DFT results

## ordered Cs$_{0.6}$Rb$_{0.4}$I (100) (C2/m), d$_{slab}$ = 15.3 Å
r2SCAN meta-GGA results
computed band gap E$_{g}$: 3.5 eV

## Sr5AgZn4 (P4/mmm), (110) surface, 8.1 Å film
PET-OMAD-S (machine-learned potential) results
surface energy γ: 0.5 J/m^2

## Tl$_{3}$PO$_{4}$ (P6$_{3}$), Sn substituting for P, 1 out of 4
r2SCAN meta-GGA results
ΔE$_{sub}$: 6.2 eV

## YNiSn (10-10) (P-62m), d$_{slab}$ = 18.7 Å
optPBE-vdW results
DOS near E$_{F}$ (about ±0.2 eV): 0.581 states/eV per atom

## B1 YSb
PET-OMat-S (machine-learned potential) results
volume per atom: 30 Å3/atom
observed: volume = 29.28 Å³/atom (diffraction)

## Mg$_{13}$Co (C2/m), neutral vacancy on the Mg sublattice (site 2 of 5), 28-atom simulation cell
r2SCAN meta-GGA results
DOS near E$_{F}$ (about ±0.4 eV): 0.417 states/eV per atom

## CaPt$_{2}$GaSi (Cmme), Fe substituting for Pt (5-fold site), 1 out of 12
DFT (PBEsol) results
DOS near E$_{F}$ (about ±0.4 eV): 0.571 states/eV per atom
spin polarization near E$_{F}$: -5.09 %
total spin magnetic moment of the cell: 1.361 Bohr magnetons
max. atomic spin moment m$_{s}$: 1.280 Bohr magnetons

## InGaAl₄Sb₆ (Pm), neutral indium antisite on the antimony site (site 6 of 6), 48-atom cell, from the pure elements
r2SCAN meta-GGA results
remark: doubtful
ΔE$_{f}$: 1.7 eV

## In$_{2}$AlAsSb$_{2}$ (P3m1), neutral vacancy on the Sb sublattice (site 3 of 4), 36-atom simulation cell, with respect to the elemental phases
r2SCAN meta-GGA results
remark: doubtful
ΔE$_{f}$: 3.4 eV

## ZrCo$_{3}$Si$_{2}$ (P6/mmm)
vdW-DF2 results
DOS near E$_{F}$ (about ±0.4 eV): 0.684 states/eV per atom

## ZrPtSi (P6$_{3}$mc), neutral vacancy on the Si sublattice, 36-atom simulation cell
HSE06 hybrid DFT results
DOS near E$_{F}$ (about ±0.4 eV): 0.200 states/eV per atom

## wolframite-type InVO$_{4}$ (P2/c), Zn substituting for In, 1 out of 4
HISS results
computed maximum gap around the Fermi energy: 2.245 eV
computed E$_{LUMO}$ − E$_{HOMO}$: 0.612 eV
total spin magnetic moment of the cell: 1 Bohr magnetons
max. atomic spin moment m$_{s}$: 0.461 Bohr magnetons